r²SCAN predicts that CrNdS3 (space group Pnma, No. 62) has a mean atomic volume of 19.2 A^3/atom.
r²SCAN predicts that Cu2SiSe3 (space group Imm2, No. 44) has a mean atomic volume of 20.7 A^3/atom.
r²SCAN gives Sb2O5 (space group C2/c) a mean atomic volume of 11.5 A^3/atom. Measurements on it find a volume of 11.37 Å³/atom (diffraction).
HSE06 predicts that BeK4P2 (space group R-3m, No. 166) has a mean atomic volume of 32.2 A^3/atom. Experiment gives BeK4P2 (R-3m) a volume of 32.36 Å³/atom (diffraction).
r2SCAN+U predicts that FeMgF6 (space group P2_1/c, No. 14) has a mean atomic volume of 12.3 A^3/atom.
r²SCAN predicts that PbZn3Li4 (space group I-42d, No. 122) has a mean atomic volume of 15.9 A^3/atom.
GGA-PBE gives In2ZnS4 (space group Cmc2_1, No. 36) a mean atomic volume of 23.6 A^3/atom. Experimentally, In2ZnS4 (R3m) has a volume of 22.65 Å³/atom (diffraction).
r²SCAN predicts that Sm4N (space group Pm-3m, No. 221) has a mean atomic volume of 26.3 A^3/atom.
r2SCAN+rVV10 gives AlBaRbF6 (space group P6_3mc, No. 186) a mean atomic volume of 14.4 A^3/atom.
r2SCAN+rVV10 gives Eu2PCl (space group R-3m, No. 166) a mean atomic volume of 26.5 A^3/atom.
GGA-PBE predicts that A15 V3Ge has a mean atomic volume of 13.5 A^3/atom. In the lab, it shows a volume of 13.61 Å³/atom (diffraction).
r2SCAN+U gives Co3OF4 (space group Cmcm, No. 63) a mean atomic volume of 12.6 A^3/atom.
r²SCAN gives TaYCa2O6 (space group R3, No. 146) a mean atomic volume of 13.7 A^3/atom.
r²SCAN predicts that HfYF7 (space group Cmcm, No. 63) has a mean atomic volume of 14.7 A^3/atom.
HSE06 gives TlY2Cl7 (space group R-3) a mean atomic volume of 31.7 A^3/atom.
vdW-DF3-opt2 predicts that ErBrCl2 (space group C2, No. 5) has a mean atomic volume of 29.2 A^3/atom.
r²SCAN predicts that SnAuMgLi (space group F-43m, No. 216) has a mean atomic volume of 18.7 A^3/atom. In experiments on SnAuMgLi (F-43m), the volume is 16.89 Å³/atom (diffraction).
HSE06 predicts that BaCu2O2 (space group I41/amd) has a mean atomic volume of 16.6 A^3/atom. In the lab, it shows a volume of 16.48 Å³/atom (diffraction).
r2SCAN+rVV10 gives CaKF3 (space group R3c, No. 161) a mean atomic volume of 16.4 A^3/atom.
r2SCAN+U predicts that WCdCa2O6 (space group P2_1/c, No. 14) has a mean atomic volume of 12.7 A^3/atom.
r2SCAN+rVV10 predicts that SrKCl3 (space group R-3, No. 148) has a mean atomic volume of 33.0 A^3/atom.
r2SCAN+U predicts that RuNiLaSrO4 (space group I-4m2, No. 119) has a mean atomic volume of 13.7 A^3/atom.
HSE06 predicts that Li3BeO5P (space group Pna2_1, No. 33) has a mean atomic volume of 9.0 A^3/atom.
r²SCAN gives AlRb2HF4 (space group P4/mmm, No. 123) a mean atomic volume of 17.7 A^3/atom.
r2SCAN+U gives FeP2O6 (space group I-42m, No. 121) a mean atomic volume of 19.7 A^3/atom. Experiment gives FeP2O6 (C2/c) a volume of 12.09 Å³/atom (295 K, diffraction).
r²SCAN gives ZnFe3Mn4C2 (space group Pmmm, No. 47) a mean atomic volume of 11.8 A^3/atom.
r²SCAN gives Zr3H2 (space group Immm, No. 71) a mean atomic volume of 15.3 A^3/atom.
r²SCAN predicts that NaCrF3 perovskite (space group P-1) has a mean atomic volume of 12.7 A^3/atom.
rev-vdW-DF2 gives IrBiS3 (space group R-3, No. 148) a mean atomic volume of 22.0 A^3/atom.
r²SCAN gives LiHS (space group P2_13, No. 198) a mean atomic volume of 16.2 A^3/atom. Measurements on LiHS (Ama2) find a volume of 15.90 Å³/atom (diffraction).
r²SCAN predicts that Al2LiSiBr11 (space group P1, No. 1) has a mean atomic volume of 37.5 A^3/atom.
r²SCAN predicts that Mn4Co3Al (space group Im-3m) has a mean atomic volume of 12.1 A^3/atom.